Calculated properties

| crystal | space group | system | functional | remark | result | observed |
|---|---|---|---|---|---|---|
| LaYO3 | P3m1, #156 | - | LDA | - | calculated smallest direct gap 4.290 eV | - |
| AgP2VSe6 | C2, #5 | - | r2SCAN+rVV10 | - | magnetic moment 0.20 μB per atom | saturation moment per atom 0.15 μB (isothermal magnetization) |
| TiO2(B) | C2/m | - | PW91 | - | calculated band gap 2.73 eV | band gap 3.0 eV (TiO2 (B), n-type) |
| Cd3B2Ge3C2 | P-6m2, #187 | - | PBE | - | density 6.293 g/cm³; mean distance to the nearest neighbour 2.216 Å; lattice constant a 3.626 Å; lattice constant c 13.92 Å; mean distance from the Cd site to its first shell of neighbours 3.111 Å | - |
| ordered Ga0.5Al0.5P | R3m, #160 | on the lattice of GaAlAs2 | PBEsol | - | bulk modulus 49 GPa | - |
| HfTiC2 | P4/mmm | - | PBE | - | elastic constant C33 521.8 GPa; elastic constant C44 175.5 GPa | - |
| MgNiFe4O8 | R3m, #160 | +2.25% shear strain between [11-20] and [0001] | PBE | doubtful | magnetic moment 0.84 μB per atom | MgNiFe4O8 (alloy, Fd-3m): saturation moment per atom 0.2132 μB (nanostructure, 5 K, SQUID saturation magnetization) |
| BaSrF2Cl2 | Imma, #74 | -0.5% uniaxial strain along [010] | PBE | - | electron effective mass 0.59 electron masses | - |
| MgZnSn2O6 | R3 | -2% biaxial strain in the (0001) plane | PBE | - | calculated smallest direct gap 2.087 eV | - |
| BaAl2HfO6 | P4/mmm | - | HSE06@PBE | - | calculated band gap 3.86 eV | - |
| Si2GeO6 | C222 | -0.8% biaxial strain in the (001) plane | SevenNet-0 (machine-learned potential) | - | energy relative to the unstrained cell 0.701 meV/atom; mean in-plane stress, positive in tension -0.944 GPa | - |
| SbBN2 | P-6m2, #187 | - | rev-vdW-DF2 | doubtful | lattice constant c 4.839 Å | - |
| Sn2Ge2SeTe3 | Pm | - | rev-vdW-DF2 | - | shortest distance from Se to its first shell of neighbours 2.538 Å; longest distance from Se to its first shell of neighbours 2.835 Å | - |
| VSnS4 | - | free-standing 2D crystal, -1% biaxial strain in its plane | PBEsol | - | calculated band gap 0.00 eV | - |
| Ca2MnVO5 | Ima2, #46 | - | r²SCAN | - | magnetic moment 0.67 μB per atom | - |
| Ni2AuAg | C2/m, #12 | spins alternating (100) planes | PBEsol | - | density of states within about 0.4 eV of the Fermi level 1.085 states/eV per atom; largest spin moment on one atom 0.347 μB; energy relative to the ferromagnetic start -0.34 meV per Ni atom | - |
| spinel-type Fe2AlO4 | - | +3.6% shear strain between [001] and [110] | MACE-MPA-0 (machine-learned potential) | - | energy relative to the unstrained cell -2.983 meV/atom; shear stress 1.149 GPa | - |
| Pt3NiGe2Si2 | Pm, #6 | +3% biaxial strain in the (100) plane, other dimensions held | PBE | - | density of states within about 0.2 eV of the Fermi level 0.343 states/eV per atom; energy relative to the unstrained cell 23.84 meV/atom; mean in-plane stress, positive in tension 7.286 GPa | - |
| PbFBr | P4/nmm | on the lattice of PbFCl | PBEsol | without LO-TO splitting | highest zone-center phonon 283 cm⁻¹ | - |
| YScAuGa | P42/mmc | - | PBEsol | - | volume 20.6 Å³ per atom | - |
| MoZrTiS6 | - | free-standing 2D crystal | PBE+rVV10L | - | work function 5.70 eV | - |
| CsInOS | Pmm2, #25 | - | TPSS | - | hole mass (harmonic mean over directions) 1.204 m_e | - |
| GeBr4 | P21/c, #14 | +4.5% biaxial strain in the (001) plane | r2SCAN+D3(BJ) | - | energy relative to the unstrained cell 4.597 meV/atom; mean in-plane stress, positive in tension 0.457 GPa | - |
| Sc2Se3 | R-3m | - | LDA | - | volume 22.6 Å³ per atom | - |
| YInGa2O6 | P-3m1, #164 | - | PBE | - | hole mass (harmonic mean over directions) 1.953 m_e | - |
| CuSn2ZnO4 | P4mm, #99 | at 8 GPa | r²SCAN | - | density of states within about 0.2 eV of the Fermi level 0.200 states/eV per atom | - |
| FeC2N2Te2 | C2/m, #12 | - | LDA | - | formation energy 0.31 eV per atom | - |
| NbW | R-3m | - | PBE | - | formation energy 0.41 eV per atom | - |
| L10 NiFe | P4/mmm | at 15 GPa | LDA | - | density of states at the Fermi level 0.888 states/eV per atom; mean Fermi velocity 3.361 10⁵ m/s; spin polarisation near the Fermi level 13.09 %; largest spin moment on one atom 2.115 μB | Fe0.5Ni0.5 (alloy, Fm-3m) at ambient pressure: ordered moment 2.6 μB (for Fe, neutron diffraction and magnetometry) |
| 4H-SiC | P63mc, #186 | -3.6% biaxial strain in the (0001) plane, other dimensions held | PET-OMAD-S (machine-learned potential) | - | energy relative to the unstrained cell 52.67 meV/atom; mean in-plane stress, positive in tension -24.39 GPa | - |
| NbSeF2 | P4/mmm, #123 | - | PBEsol | - | bulk modulus 102 GPa | - |
| ScGa2AlN4 | P-42m, #111 | -1% biaxial strain in the (001) plane | PBEsol | - | electron effective mass 0.27 electron masses | - |